At the HSE06 level, the (010) surface plane of Ag2CaF8Ge in No. 65 (film thickness 3.8 Å) shows an ionization energy of 7.80 eV.
According to PBEsol, the (10-10) surface plane of Ni2Ti in No. 194 (film thickness 8.1 Å) has a surface energy γ of 2.44 J/m2.
At the PBEsol level, the Zn_Mg× defect (site 1 of 2) in MgO4SiZn in No. 12 (28-atom simulation cell, with respect to the elemental phases) shows a defect formation energy of 2.99 eV.
At the PBEsol level, the (010) surface plane of Br3LiSn in No. 11 (film thickness 4.3 Å) shows a surface energy γ of 0.10 J/m2.
At the PBEsol level, the Sb_Te defect in Ca2F2Te in No. 139 (1-in-5 replacement) shows a computed largest gap near EF of 1.186 eV and a computed HOMO-LUMO energy gap ΔEHL of 0.000 eV.
At the PBEsol level, CoF4Rb2 in No. 139 shows an average volume per atom of 16.4 A^3/atom.
At the r2SCAN level, the Cu_i× defect in GeSi14Sn in No. 8 (48-atom simulation cell, with respect to the elemental phases) shows a defect formation energy of 1.57 eV.
At the PBEsol level, the (10-11) surface plane of hexagonal Gd2O2S in No. 164 (film thickness 11.8 Å) shows a maximum atom-resolved spin moment of 6.853 μ_B.
According to TASK, MoTa3W2 in No. 65 has a computed band gap Eg of 0.00 eV.
At the r2SCAN level, Rb3K2CuAs2 in R-3m shows an E_form of -0.45 eV per atom.
At the r²SCAN+rVV10 level, the Ti_Bi defect in BiBr6InK2 in No. 146 (1-in-4 replacement) shows a computed largest gap near EF of 0.768 eV and a computed HOMO-LUMO energy gap ΔEHL of 0.768 eV.
According to PBEsol, the S_Se defect (next to 1 Pd and 3 Rh) in PdRh5Se8 in No. 22 (1-in-16 replacement) has a substitutional energy of -0.18 eV.
At the LDA level, stannite-type Ag2S4SnZn (remark: doubtful: the gap is so narrow that the bands may be crossed or inverted) shows a computed band gap Eg of 0.10 eV.
According to HSE06, the Cl_S defect (site 2 of 4) in MoS2TaTe2 in No. 156 (1-in-12 replacement) has a net spin magnetisation per cell of 5.715 μ_B and a maximum atom-resolved spin moment of 0.478 μ_B.
According to PBEsol, Ruddlesden–Popper O7Sr3Ti2 has a cell parameter a of 3.886 angstrom and a unit cell dimension c of 20.21 angstrom. In the lab, it shows a = 3.901, c = 20.339 Å (Rietveld refinement of powder X-ray diffraction).
According to vdW-DF-C09, the (100) surface plane of MgPb4Se5 in No. 12 (film thickness 6.1 Å) (remark: doubtful: it includes the strain energy of another functional's geometry) has a surface energy γ of 0.63 J/m2.